| compound | symmetry | system | functional | calculated band gap Eg [eV] | measured |
|---|---|---|---|---|---|
| cubic CdZn3Te4 | P-43m, no. 215 | - | G0W0 with spin-orbit coupling | 2.0 | - |
| tetragonal GaAlTeO6 | P42nm, no. 102 | - | HSE | 3.8 | - |
| rucklidgeite (PbBi2Te4) | - | - | HSE | 0.9 | band gap 0.23 eV (an indirect gap, at 17 K, by angle-resolved photoemission, on a single crystal) |
| triclinic Ag24RhSb7O32 | P1, no. 1 | - | r²SCAN | 0.2 | - |
| monoclinic La11Au12GaBi16 | P2, no. 3 | - | HSEsol | 0.0 | - |
| monoclinic Ca3NCl3 | P21/m, no. 11 | - | HSE | 3.8 | - |
| monoclinic Mg2CdTe3 | Cc, no. 9 | - | r2SCANh | 2.9 | - |
| trigonal CdSb2O6 | P-31m, no. 162 | - | HSE | 3.5 | optical gap 3.48 eV (at an unstated temperature, from a diffuse-reflectance Tauc plot, on a powder) |
| TiSn2O6 | P42/mnm | start: r²SCAN | GW (G0W0 from r2SCAN) | 4.0 | - |
| monoclinic MgZn31O16Se16 | C2, no. 5 | - | r2SCANh | 1.9 | - |
| YIn2Te4 | R-3m | - | rev-vdW-DF2 | 0.0 | - |
| ScPt2Si | Pnma | - | r²SCAN | 0.0 | - |
| MnV2O5 | Cmcm | - | r2SCANh | 2.8 | - |
| SmSI-type hafnium chloronitride | - | - | evGW0 | 3.7 | band gap 3.5 eV (β, indirect, approximate) |
| NaBa7Sr8(O2)16 | P1 | - | r2SCAN0 | 2.7 | - |
| tetragonal Rb4SCl2 | I41/amd, no. 141 | - | r2SCAN+rVV10 | 2.4 | - |